First-principles data

LDA gives the (11-20) surface of Al2PAs in R3m (7.9 Å film) a theoretical minimum direct band gap of 1.536 eV. HSE06 gives a 2D form of BAs in Fmm2 (4L) a theoretical minimum direct band gap of 0.891 eV. As measured, bulk BAs (zinc blende, F-43m) has a smallest direct gap of 4.12 eV (300 K, spectroscopic ellipsometry). HSE06@PBE predicts that a (100)-oriented surface of rutile SnO2 (slab thickness = 9.5 Å) has a theoretical minimum direct band gap of 3.234 eV. In the lab, SnO2 (P42/mnm) shows a band gap of 3.5 eV (n-type electrode). rVV10 predicts that a 2D form of SnGeBi4Te8 in C2/m (1-layer slab) has a theoretical minimum direct band gap of 0.960 eV. HSE06@PBE predicts that a (111)-oriented surface of Mg3P2 in Pn-3m (slab thickness = 10.4 Å) has a theoretical minimum direct band gap of 2.075 eV. Experimentally, bulk Mg3P2 (Ia-3) has a band gap of 1.6 eV (approximate value). HSE06@PBE predicts that HfGeO4 in Cmmm has a theoretical minimum direct band gap of 3.438 eV. HSE06@PBE gives a (010)-oriented surface of M'-YTaO4 in P2/c (slab thickness = 16.6 Å) a theoretical minimum direct band gap of 6.112 eV. When bulk YTaO4 (C2/c) is measured, the band gap is 5.0 eV (transmittance). HSE06@PBE gives a (110)-oriented surface of chalcopyrite ZnSiP2 (slab thickness = 3.8 Å) a theoretical minimum direct band gap of 2.303 eV. In the lab, bulk ZnSiP2 (chalcopyrite, I-42d) shows a smallest direct gap of 2.96 eV (298 K, at Gamma).